Computed values

a rutile hafnium(IV) oxide(001) slab (P42/mnm) (thickness t = 9.6 Å) was studied in HSE06@PBE, where its ionization energy equals 7.27 eV.

Within LAK, a two-dimensional (2D) nanosheet of ScHO2 (Cmc21) (N = 2 layers) is found to have an ionization energy of 5.60 eV.

Measurements on SiO2 (amorphous) find an ionisation energy of 9.4 eV. A (100)-oriented surface of stishovite (silicon(IV) oxide) (P42/mnm) (thickness t = 10.5 Å) was studied in r2SCAN, where its ionization energy equals 9.04 eV.

Within PBEsol+D3(BJ), a two-dimensional (2D) nanosheet of BiSb5Te9 (Cm) (N = 2 layers) is found to have an ionization energy of 4.78 eV.

As measured, CdS (phase not stated) has an ionisation energy of 6.7 eV (single crystal, (110) face, 1x1 surface). Within PBEsol, the (110) surface of zinc-blende CdS (F-43m) (12.4 Å film) is found to have an ionization energy of 5.97 eV.

Measurements on SnO2 (rutile, P42/mnm) find an ionisation energy of 8.5 eV. a tetragonal rutile tin(IV) oxide(110) slab (thickness t = 13.5 Å) was studied in RPBE, where its ionization energy equals 7.34 eV.

The (11-20) surface of CdHgSSe (R3m) (6.3 Å film) was studied in HSEsol, where its ionization energy equals 6.09 eV.

Within HSE06@PBE, a Zr2O2STe(100) slab (P21) (thickness t = 5.8 Å) is found to have an ionization energy of 5.50 eV.

an Al2PAs(11-20) slab (R3m) (thickness t = 6.0 Å) was studied in HSEsol, where its ionization energy equals 5.95 eV.

A (100)-oriented surface of trisodium orthovanadate (Na3VO4) (I-42m) (thickness t = 12.5 Å) was studied in r2SCAN, where its ionization energy equals 5.64 eV.

a Ti2ZrHfO8(100) slab (Imm2) (thickness t = 10.1 Å) was studied in r2SCAN, where its ionization energy equals 7.41 eV.

an AlGaScN3(010) slab (Imm2) (thickness t = 4.4 Å) was studied in HSE06, where its ionization energy equals 4.99 eV.

an AlGaP2(11-20) slab (R3m) (thickness t = 3.9 Å) was studied in HSE06@PBE, where its ionization energy equals 6.31 eV.

Within PBE, the (11-20) surface of K2PdC2 (P-3m1) (7.8 Å film) is found to have an ionization energy of 2.96 eV.

A sheet of WSeTe (P-3m1) (2 layers) was studied in PBE+rVV10L, where its ionization energy equals 4.11 eV.

Within PBE+D3(BJ), a Cd2AsCl(11-20) slab (P3m1) (thickness t = 9.0 Å) is found to have an ionization energy of 5.12 eV.

Within HSE06@PBE, a sheet of CdPTe3 (R-3) (2 layers) is found to have an ionization energy of 5.44 eV.

Within PBEsol+D3(BJ), a Ga5P3As2(11-20) slab (R3m) (thickness t = 7.9 Å) is found to have an ionization energy of 5.21 eV.

The (100) surface of beta-Ga2O3 (C2/m) (6.0 Å film) was studied in PBEsol, where its ionization energy equals 7.10 eV.

Within HSE03, a two-dimensional (2D) nanosheet of hafnium(IV) selenide (HfSe2) is found to have an ionization energy of 5.99 eV.

Within PBE+D3(BJ), a CuPt-type GaInP2(11-20) slab (thickness t = 6.0 Å) is found to have an ionization energy of 5.24 eV.

a Ga2SeS(110) slab (Pmn21) (thickness t = 10.4 Å) was studied in LDA, where its ionization energy equals 5.67 eV.

Within LDA, a two-dimensional (2D) nanosheet of BiSbSeTe2 (remark: doubtful) is found to have an ionization energy of 5.19 eV.

Experimentally, CdSe (wurtzite, P63mc) has an ionisation energy of 6.62 eV (photothreshold). a wurtzite cadmium(II) selenide(10-10) slab (thickness t = 15.2 Å) was studied in PBE, where its ionization energy equals 5.70 eV.

Within PBEsol, a sheet of BiIr2NbS8 (remark: doubtful) is found to have an ionization energy of 5.80 eV.

a Pb2TeS(110) slab (P4/mmm) (thickness t = 12.6 Å) was studied in PBE, where its ionization energy equals 4.54 eV.

Within PBEsol, a (10-10)-oriented surface of indium mononitride (InN) (thickness t = 12.3 Å) is found to have an ionization energy of 5.16 eV.

Within PBE, the (100) surface of Cd3SSe2 (Imm2) (4.3 Å film) is found to have an ionization energy of 5.85 eV.

The (100) surface of Sr2HfSnO6 (I4/m) (11.5 Å film) was studied in PBE, where its ionization energy equals 6.00 eV.

A sheet of Bi2Te2S (R-3m) (3 layers) was studied in HSE06@PBE, where its ionization energy equals 5.15 eV.

Within PBEsol, a (100) slab of hafnium titanate (HfTiO4) (slab thickness of about 12 Å, indexed in the ordered cell, O atoms nearest the surface replaced with Se) is found to have an ionization energy of 6.03 eV.

Within optB88-vdW, a two-dimensional (2D) nanosheet of 1T-hafnium(IV) sulfide (P-3m1) (layer number N = 1) is found to have an ionization energy of 6.77 eV.